First-principles data

1. InAl3AsP3 (space group #38): DFT-r2SCAN (remark: without LO-TO splitting) highest optical phonon frequency at Γ 416 cm⁻¹
2. Ca2NiPtGa (space group #44): DFT-r2SCAN electronic DOS in a window of about ±0.2 eV centered on the Fermi energy 0.462 states/eV per atom
3. ilmenite NiTiO3 (space group R-3), +1.5% uniaxial strain along [1-100]: DFT-HSE06 (remark: not the ground state) maximum spin magnetic moment on a single atom 1.740 μ_B, E(ε) − E(0) 1.783 meV atom⁻¹, longitudinal stress in uniaxial tension (+) or compression (−) 3.799 GPa; vs observed: unstrained NiTiO3 (R-3): ordered moment = 2.25 μB (powder, for Ni, neutron diffraction)
4. Sc2In2YN5 (space group #12): PET-OMat-S (machine-learned potential) bulk modulus K 165 GPa
5. KNaZn2P2 (space group #164): DFT-PBEsol cell volume per atom 21.5 Å^3/atom
6. RbCaH2F (space group #123), +1.6% [100] uniaxial strain: DFT-PBEsol (remark: without LO-TO splitting) highest optical phonon frequency at Γ 1141 cm⁻¹
7. VMoSi3Ge (space group #8): PET-MAD-S 1.6 (machine-learned potential) (remark: without LO-TO splitting) highest optical phonon frequency at Γ 401 cm⁻¹
8. Cs3Ag2I (space group #123): DFT-PBEsol (remark: doubtful) conduction-band effective mass 0.34 m0